At the DFT-HSE06 level, a (11-20)-oriented surface of trigonal LiTl2GaF6 (P-3m1, trigonal) (5.9 Å thin film) shows a valence band maximum below the vacuum level of 8.0 eV.
According to DFT-PBEsol, the (110) surface of Ti3NSe (Cmcm) (9.2 Å film) has a DOS within ~0.2 eV of E_F of 0.640 states/eV per atom.
At the DFT (LDA) level, Ta substituting for Ti in Hf2TiSiC4 (P3m1) (1 in 4) shows a calculated max. energy gap near E_F of 0.795 eV and a calculated gap between the highest occupied and lowest unoccupied levels of 0.000 eV.
According to DFT-PBEsol, a Cd-for-Na substitution (Cd(Na)) in orthorhombic CsNa2As (Pmmn, orthorhombic) (1 in every 16 substituted) (remark: doubtful) has a total spin magnetic moment of the cell of 0.251 μB and a largest atomic spin magnetic moment of 0.025 μB.
At the mBEEF level, an Au-for-Ag substitution (Au(Ag)) (11-fold site) in hexagonal YAg6Al4 (P-6m2, hexagonal) (1 in every 18 substituted) (remark: doubtful: it includes the strain energy of another functional's geometry) shows a substitution energy E_sub of -0.8 eV.
According to r2SCAN-L, a neutral Ga-site vacancy (V(Ga)) in monoclinic ordered Sc0.25In0.25Ga0.5N (C2/m, monoclinic) (32-atom simulation cell) (remark: doubtful: the moment doesn't fit the electron count, so bands are partly filled on this k-mesh) has a total spin magnetic moment of the cell of 2.586 μB and a largest atomic spin magnetic moment of 0.263 μB.
At the r2SCAN+rVV10 level, a (010)-oriented surface of orthorhombic Pt6Ni5Si (Cmmm, orthorhombic) (11.5 Å thin film) shows a magnetization M of 0.5 Bohr magnetons per atom.
At the DFT-r2SCAN level, Sn substituting for Si (site 3 of 8) in Si8CGe7 (Pm) (1 in 16) shows a DOS within ~0.4 eV of E_F of 0.072 states/eV per atom.
According to SOGGA, a neutral Ni-on-Al antisite in NbCo3Ni3Al (Amm2) (32-atom cell) has a DOS within ~0.4 eV of E_F of 1.069 states/eV per atom, an electron spin polarization in an energy window around E_F of -35.50 %, a total spin magnetic moment of the cell of 11.95 μB and a largest atomic spin magnetic moment of 0.993 μB.
At the DFT-PBEsol level, tetragonal BaAl2Ge2 (I4/mmm, tetragonal) shows a volume per atom of 23 Å³/atom. When it is measured, the volume is 23.56 Å³/atom (diffraction).
At the rev-vdW-DF2 level, triclinic CuAgN2C2O2 (P-1, triclinic) shows a crystallographic density D_x of 3.628 g/cm^3, an average nearest-neighbor distance ⟨d_NN⟩ of 1.418 Å, an Ag–neighbour distance averaged over the 2 closest atoms of 2.229 Å and a Cu–neighbour distance averaged over the 2 closest atoms of 1.883 Å.
At the rVV10 level, a sheet of Mo3S3SeTe2 (Cm) (2 layers) (remark: doubtful) shows an effective mass of electrons of 0.76 m0.